Simulation summary

chalcopyrite GaCuS2, In substituting for Ga, 1-in-8 replacement by B3LYP -> computed largest eigenvalue gap in the neighborhood of the Fermi level 2.291 eV, computed HOMO-LUMO gap 2.291 eV; vs experiment: undoped GaCuS2 (chalcopyrite, I-42d): band gap = 2.4 eV (300 K)
wolframite-type MoNiO4 [P2/c] by HSE06 hybrid DFT (remark: not the ground state) -> computed largest eigenvalue gap in the neighborhood of the Fermi level 2.811 eV, computed HOMO-LUMO gap 2.811 eV, largest on-site spin moment 1.732 Bohr magnetons; vs experiment: band gap = 1.7 eV (polycrystal, 295 K, optical reflectance edge); MoNiO4 (C2/m): ordered moment = 1.45 μB (for Ni, 1.5 K, neutron powder diffraction)